MoAlSb (space group I4mm) was studied in PBEsol, where its volume equals 16.9 Å³ per atom.
A neutral gold vacancy in TaFe₄Au (space group F4̄3m) (24-atom cell) was studied in optPBE-vdW, where its density of states within about 0.4 eV of the Fermi level equals 0.964 states/eV per atom, its spin polarisation near the Fermi level equals -20.70 %, its net spin moment of the cell equals 25.64 μB and its largest spin moment on one atom equals 1.891 μB.
Within HISS, substitutional scandium on the zinc site (site 2 of 2) in Zn₃Ta₂O₈ (space group C2/c) (1 in 6) is found to have a computed widest gap near the Fermi level of 4.607 eV, a computed gap between filled and empty levels of 1.690 eV and a net spin moment of the cell of 1 μB. Measurements on undoped Zn3Ta2O8 (C2/c) find a band gap of 4.5 eV (powder, UV-Vis diffuse reflectance).
Within LDA, substitutional cadmium on the aluminum site in Cu₉GaAl₂ (space group P4/mmm) (1 in 8) is found to have a density of states within about 0.4 eV of the Fermi level of 0.272 states/eV per atom.
Cu₂TiTe₃ (space group P2₁/m) was studied in HSE12s (remark: doubtful), where its computed band gap equals 0.40 eV.
A neutral selenium vacancy (site 4 of 4) in Hf₃ZrS₂Se₆ (space group P1) (36-atom cell) was studied in r2SCAN+D3(BJ), where its mean outward shift of the defect site's first shell of neighbours equals 0.371 Å and its largest shift of a host atom equals 0.374 Å.
A neutral indium antisite on the arsenic site (site 2 of 5) in ordered In₀.₂₅Al₀.₇₅As (space group P4̄m2) (32-atom cell, from the pure elements) was studied in PBEsol, where its defect formation energy equals 2.48 eV.
Within r²SCAN, Li substituting for Zn in ZnInSn (space group F-43m) (1 in 8) is found to have a substitution energy of -0.77 eV.
Within HSE06, Se substituting for B in TiB (space group Pnma) (1 in 16) is found to have a substitution energy of 1.39 eV.
Within r2SCAN+D3(BJ)-ATM, ordered Ta₀.₆Nb₀.₄ (space group I4/mmm) is found to have a density of states within about 0.4 eV of the Fermi level of 1.311 states/eV per atom.
La₂CoNiO₆(112̄0) surface (space group R3̄) (8.1 Å film) was studied in PBEsol (remark: doubtful), where its work function equals 5.14 eV.
Within PBEsol, S substituting for Se in La2RhSe (space group R-3m) (1 in 7) is found to have a density of states within about 0.4 eV of the Fermi level of 0.515 states/eV per atom.
Hf₅Ru₆Sn (space group Immm) was studied in HSE06, where its energy of formation equals -0.97 eV per atom.
Within optPBE-vdW, substitutional cadmium on the zinc site in MnZnTi₂O₆ (space group R3) (1 in 4) is found to have a net spin moment of the cell of 20 μB and a largest spin moment on one atom of 4.337 μB.
Within HSE06, the (11-20) surface of BaMgCu2 (space group R-3m) (6.8 Å film) (remark: doubtful) is found to have a density of states within about 0.2 eV of the Fermi level of 0.425 states/eV per atom.
Substitutional hydrogen on the nitrogen site in Ti₂ZnN MAX phase (1 in 8) was studied in r²SCAN, where its density of states within about 0.4 eV of the Fermi level equals 0.578 states/eV per atom.
Substitutional platinum on the nickel site in Hf₂NiAsP (space group P6₃/mmc) (1 in 6) was studied in HSE06, where its substitution energy equals 0.27 eV.
Within PBEsol, neutral copper in an interstitial position in vanadium trifluoride (VF₃) (space group Pm3̄m) (32-atom cell, F-rich) is found to have a defect formation energy of 3.09 eV.
Within MS1, Be₁₂W (space group I4/mmm) is found to have a density of states within about 0.4 eV of the Fermi level of 0.145 states/eV per atom.
Within HSE06, Cl substituting for Se in PtPdTe2Se2 (space group P21/c) (1 in 8) is found to have a computed gap between filled and empty levels of 0.000 eV.
Ru₃CuAl₆(010) surface (space group Amm2) (4.3 Å film) was studied in PBEsol, where its surface energy equals 1.86 J/m².
A neutral aluminum vacancy in SrZn₂AlSi (space group I4mm) (25-atom cell, from the pure elements) was studied in LDA (remark: doubtful), where its defect formation energy equals 1.65 eV.
A neutral Pb vacancy (site 2 of 3) in Pb5STe4 (space group C2/m) (30-atom cell) was studied in HSE06, where its computed widest gap near the Fermi level equals 1.347 eV and its computed gap between filled and empty levels equals 0.000 eV.
Substitutional titanium on the zirconium site (site 2 of 2) in CaZr₃N₄ (space group P6₃/mmc) (1 in 18) was studied in r²SCAN, where its density of states within about 0.4 eV of the Fermi level equals 0.250 states/eV per atom.